{"formula": "AuKS5", "sg": "Ibam, orthorhombic", "xc": "r2SCAN+rVV10", "dn_avg/dP [10⁻³ per GPa]": 72.78, "maximum stress-optic coefficient [per TPa]": 59.31, "max. AOFM for longitudinal acoustic waves [10⁻¹⁵ s³/kg]": 181.6, "max. Brillouin FOM (n⁷p²/ρv) [10⁻⁹ m² s/kg]": 2525.2}
{"formula": "GeO4Ra2", "sg": "Pnma, orthorhombic", "xc": "r2SCAN meta-GGA", "net magnetization [μB/atom]": 0.00}
{"formula": "Cu3Au-type HfPt3", "xc": "r2SCAN meta-GGA", "V/N [Å^3/atom]": 16.1, "expt.": "HfPt3 (P63/mmc): volume = 15.83 Å³/atom (diffraction)"}
{"formula": "ThPaW2B4", "sg": "Pmn21", "xc": "r2SCAN meta-GGA", "calculated band gap [eV]": 0.00}
{"formula": "Re3B4C", "sg": "P63/mmc", "xc": "r2SCAN meta-GGA", "net magnetization [μB/atom]": 0.00}
{"formula": "HgO6Sr2U", "sg": "R-3m, rhombohedral", "case": "temperature: 300", "xc": "Boltzmann equation in PET-OMat, on a structure that the potential relaxed and DFT didn't", "mean lattice thermal conductivity κL at 300 K (BTE, machine learning potential) [W/m·K]": 4.21, "MLIP-BTE average κ_lat at 300 K with no isotope scattering [W/m·K]": 4.22, "average fractional linewidth Γ/ω at T = 300 K from the phonon BTE with an ML potential [%]": 2.8, "proportion of lattice thermal conductivity due to interband phonon tunnelling at 300 K (Boltzmann transport, machine-learned interatomic potential) [%]": 6, "Γ_4ph/Γ_total of heat-carrying modes (300 K, BTE, ML potential) [%]": 5, "MLIP-BTE mean free path Λ50 at 50% thermal conductivity accumulation at 300 K [nm]": 28.9}
{"formula": "CaP4Zr3", "sg": "R-3m, rhombohedral", "xc": "GGA-PBEsol", "ω_log [meV]": 20.0, "clean-limit London penetration depth [nm]": 69, "clean-limit coherence length [nm]": 1306, "product λ⟨ω²⟩ of EPC constant and mean square phonon frequency [meV²]": 247}
{"formula": "Ca3Sb", "sg": "P63/m, hexagonal", "xc": "r2SCAN meta-GGA", "formation energy from the elements [eV atom⁻¹]": -0.64}
{"formula": "Cl6KNb", "sg": "R3, rhombohedral", "xc": "r2SCAN+rVV10", "calculated direct gap Eg^dir [eV]": 2.46}
{"formula": "K2CdTe2", "sg": "Immm", "xc": "HSE06 hybrid DFT", "calculated direct gap Eg^dir [eV]": 1.30}
{"formula": "PScZr", "sg": "Pnma, orthorhombic", "case": "wavelength: 633, thickness: 10", "xc": "PBEsol, for the best-conducting or the mean polarisation", "remark": "above a zero of ε1 at 0.59 eV that is too damped to count", "first plasmon energy Ep (best-conducting or mean polarisation) [eV]": 17.40}
{"formula": "akimotoite (MgO3Si)", "xc": "r2SCAN meta-GGA", "formation energy from the elements [eV atom⁻¹]": -2.96, "expt.": "formation enthalpy = -1490 kJ/mol, or -3.0875 eV/atom (ilmenite, 298 K)"}
{"formula": "3R β-CCuNS", "sg": "R3m, rhombohedral", "xc": "r2SCAN meta-GGA", "formation energy from the elements [eV atom⁻¹]": 0.14}
{"formula": "L21 Ag2InSc", "xc": "r2SCAN+rVV10", "density [g/cm³]": 8.27, "energy above the lowest-energy combination of other phases [meV atom⁻¹]": -36, "crystal binding energy relative to isolated atoms [eV atom⁻¹]": 3.65, "total DOS at the Fermi energy [per eV per atom]": 0.37}
{"formula": "B2 FeRh", "sg": "Pm-3m", "xc": "r2SCAN meta-GGA", "formation energy from the elements [eV atom⁻¹]": -0.23}
{"formula": "AgPb", "sg": "P-6m2", "xc": "r2SCAN with spin-orbit coupling", "average spin splitting at the Fermi level (r2SCAN) [meV]": 143}